First-principles data

Cs2TiF6 (P-3m1), biaxially strained by -1.5% in the (0001) plane; DFT (PBEsol); unit-cell parameter a: 6.058 Å; c-axis lattice parameter: 5.077 Å; crystal density: 4.401 g/cm^3; mean NN distance: 2.142 Å; shortest Cs nearest-neighbour distance: 3.074 Å; longest Cs–X distance (X = first-shell neighbor): 3.251 Å; vs experimental value: unstrained Cs2TiF6 (P-3m1): density 4.1 g/cm³; unstrained Cs2TiF6 (hexagonal, P-3m1): a = 6.15, c = 4.96 Å (X-ray diffraction)
ordered TaS0.25Se1.75 (P3m1); DFT-LDA (remark: doubtful); density of states N(E) averaged over approximately EF ± 0.4 eV: 0.648 states/eV per atom
FeNiF4 (Cmmm); SevenNet-0 (machine-learned potential); lowest optical phonon frequency at Γ (imaginary shown as negative): 67.44 1/cm
Cd2SiO4 (I4/mmm), same cell size and shape as Ca2SiO4; HSE06@PBE; computed energy gap: 2.22 eV
ordered Ca0.5Sr0.5TaO3 (P4/mmm); MACE-MPA-0 (machine-learned potential); lowest optical phonon frequency at Γ (imaginary shown as negative): -117.1 1/cm
SrAgSF (P4/nmm), -3.6% uniaxial strain along [001]; DFT (PBEsol); energy relative to the unstrained structure: 4.165 meV atom⁻¹; uniaxial stress (tension positive): -1.861 GPa
Pb2MgMoO6 (Fm-3m); revPBE+U; conduction-band effective mass: 1.04 mₑ
In2GaAlAs4 (Cm); r2SCAN meta-GGA; lowest optical phonon frequency at Γ (imaginary shown as negative): 48.28 1/cm
BN (F-43m), +1.2% uniaxial strain along [110]; r2SCAN meta-GGA; energy relative to the unstrained structure: 2.389 meV atom⁻¹; uniaxial stress (tension positive): 10.72 GPa
ordered Hf0.5Ti0.5O2 (Pmmm), -2.4% [100] uniaxial strain; DFT (PBEsol); hole effective mass mh* harmonically averaged over directions: 2.671 mₑ; energy relative to the unstrained structure: 8.282 meV atom⁻¹; uniaxial stress (tension positive): -9.611 GPa
Pb2ZnSSe2 (I-4m2); DFT (PBE); conduction-band effective mass: 0.54 mₑ
γ-ZrH, under 6 GPa pressure; DFT-LDA; density of states N(E) averaged over approximately EF ± 0.2 eV: 0.507 states/eV per atom; average band velocity magnitude at EF: 3.902 10⁵ m/s
Sr2HfSnO6 (P4/mmm), under 6 GPa pressure; DFT (PBE); computed energy gap: 4.08 eV
HCdSeCl (P6_3mc); DFT (PBEsol); computed energy gap: 1.58 eV
Co2Al5 (P6_3/mmc), biaxially strained by +2.4% in the (0001) plane; DFT (PBEsol) (remark: doubtful); energy relative to the unstrained structure: 13.67 meV atom⁻¹
ζ-Mn2N (Pbcn), +1.2% uniaxial strain along [001]; DFT (PBE); unit-cell parameter a: 4.373 Å; b lattice parameter: 5.526 Å; c-axis lattice parameter: 4.874 Å; crystal density: 6.987 g/cm^3; mean NN distance: 1.924 Å; shortest Mn nearest-neighbour distance: 1.924 Å; vs experimental value: unstrained Mn2N (phase not stated): density 6.51 g/cm³ (X-ray)
MgZnGeO4 (I212121); PBEsol+D3 (remark: doubtful); hole effective mass mh* harmonically averaged over directions: 3.073 mₑ
IrCo2NiAl4 (Pmm2); DFT (PBE); density of states N(E) averaged over approximately EF ± 0.2 eV: 0.507 states/eV per atom; spin polarization around the Fermi energy: 9.75 %; maximum site-projected spin moment: 0.380 Bohr magnetons
Ti2TaAlRu4 (P4/mmm); r2SCAN meta-GGA; cell volume per atom: 14.5 Å^3/atom
Na2NiAs2 (Cmcm); DFT-LDA; density of states N(E) averaged over approximately EF ± 0.2 eV: 0.291 states/eV per atom
Be3ZnO3Se (Pm), +1.5% uniaxial strain along [100]; DFT (PBE); computed energy gap: 0.33 eV
hexagonal WO3 (P6/mmm); DFT (PBEsol); enthalpy of formation: -2.24 eV per atom; vs experimental value: WO3 (yellow, P21/c): formation enthalpy -200.8 kcal/mol, or -2.177 eV/atom (298 K)
ordered Ga0.5Al0.5Sb (R3m); HSE06@PBE; computed smallest direct gap: 0.889 eV
β-Ta (P42/mnm), -3% uniaxial strain along [001]; DFT (PBEsol); computed energy gap: 0.00 eV; vs experimental value: unstrained Ta (Im-3m): band gap 0 eV (a metal, no gap)
ilmenite KSbO3; r2SCAN meta-GGA (remark: doubtful); hole effective mass mh* harmonically averaged over directions: 4.000 mₑ
ordered Mg0.5Zn0.5WO4 (P2), +1% strain along the [001] axis, no transverse cell relaxation; PET-OMAD-S (machine-learned potential); energy relative to the unstrained structure: 0.944 meV atom⁻¹; uniaxial stress (tension positive): 2.692 GPa
Mo (Im-3m), under 9 GPa pressure; DFT (PBE); density of states N(E) averaged over approximately EF ± 0.2 eV: 0.620 states/eV per atom; average band velocity magnitude at EF: 8.075 10⁵ m/s
face-centered cubic Co, +1.5% strain along the [111] axis, no transverse cell relaxation; DFT (PBE); mean NN distance: 2.488 Å; shortest Co nearest-neighbour distance: 2.488 Å; longest Co–X distance (X = first-shell neighbor): 2.513 Å
Sm2ZnVO6 (P4/mmm); PET-OMat-S (machine-learned potential) (remark: without LO-TO splitting); ω_max(Γ): 719 1/cm
antifluorite Mg2Ge (Fm-3m); DFT-LDA; bulk elastic modulus: 57 GPa; vs experimental value: bulk modulus 54.6 GPa (single crystal, from measured single-crystal elastic constants)
ZrMo3N4 (P-3m1), under 3 GPa pressure; revTPSS; density of states N(E) averaged over approximately EF ± 0.2 eV: 0.379 states/eV per atom
LiInOTe (Pmm2), biaxially strained by -1.6% in the (001) plane; DFT (PBE); density of states N(E) averaged over approximately EF ± 0.2 eV: 0.230 states/eV per atom; average band velocity magnitude at EF: 5.032 10⁵ m/s